[PBEsol] CuAu-ordered AlGaN₂, at 5 GPa: computed lowest direct band-gap energy E_dir = 2.950 eV
[r2SCAN+rVV10] Rh₂Mo in Cmcm, no. 63: computed energy gap = 0.00 eV; vs experimental value: Rh2Mo (ε, hexagonal, P63/mmc): band gap = 0 eV (a metal, no gap)
[PBEsol] perovskite AlTi₃N: volume per atom = 13.6 Å³/atom
[HSE06] AuKRbAs in P2₁/m, no. 11 (remark: without LO-TO splitting): highest phonon wavenumber at q = 0 (without LO–TO splitting) = 208 cm⁻¹
[MACE-MPA-0 (machine-learned potential)] silver aluminium selenide in R3̄m, no. 166: lowest zone-center optical phonon frequency (negative if imaginary) = 41.55 cm⁻¹
[HSE06] enargite-type copper thiophosphate: computed energy gap = 2.29 eV
[M06] Ga₃In₂As₂Sb₃ in Imm2, no. 44: computed lowest direct band-gap energy E_dir = 0.543 eV
[PBEsol] Al₂GaNP₂ in P3m1, no. 156, -0.5% biaxial strain in the (0001) plane (remark: without LO-TO splitting): highest phonon wavenumber at q = 0 (without LO–TO splitting) = 575 cm⁻¹
[SOGGA] GaLuCsF₇ in Amm2, no. 38: average electron effective mass = 0.60 m_e
[r2SCAN+D3(BJ)-ATM] ZnBe₂MgSe₂S₂ in P2, no. 3: volume per atom = 18.8 Å³/atom
[r2SCAN] PdAgO₂ in Pmmm, no. 47, on the lattice of AgCuO2 (remark: doubtful: two programs disagree under PBEsol): average nearest-neighbor distance at the 4-coordinate Pd site = 1.977 Å
[rVV10] V3Te2 in I4/mmm: compression modulus = 59 GPa
[vdW-DF2] rhodium(III) bromide in C2/m, no. 12: volume per atom = 29.1 Å³/atom
[r2SCAN+rVV10] IrCuAl2 in Fm-3m: enthalpy of formation = -0.62 eV atom⁻¹
[LDA] Cd₂SnNa₂Te₄ in C2/m, no. 12 (remark: doubtful): hole effective mass (harmonic mean over directions) = 0.372 m_e
[LDA] kesterite CZTS, +1.2% biaxial strain in the (001) plane: volume per atom = 19.1 Å³/atom; vs experimental value: unstrained Cu2ZnSnS4 (I-4): volume = 20.02 Å³/atom (293 K, diffraction)
[r2SCAN] HfCr2 in Fd-3m: volume per atom = 14.6 Å³/atom
[PBEsol] 6H-silicon carbide: static dielectric constant = 10.6; vs experimental value: static permittivity = 9.66 (6H)
[LDA] Cu₃TiS₄ in P4̄3m, no. 215: enthalpy of formation = -0.73 eV atom⁻¹
[r2SCAN] Cd₂SSe in Pmn2₁, no. 31 (remark: without LO-TO splitting): highest phonon wavenumber at q = 0 (without LO–TO splitting) = 275 cm⁻¹
[r2SCAN] PdNiBa₂O₆ in P3m1, no. 156 (remark: doubtful): enthalpy of formation = -1.80 eV atom⁻¹
[LDA+U] CdMgTe₂ in Pmc2₁, no. 26: static dielectric constant = 9.3
[MN15-L] CrTi₂ in Cmcm, no. 63, -1.2% uniaxial strain along [010]: N(E) within ~0.2 eV of EF = 1.236 states/eV per atom
[PET-OMat-S (machine-learned potential)] Ni₄AgNb in F4̄3m, no. 216: compression modulus = 188 GPa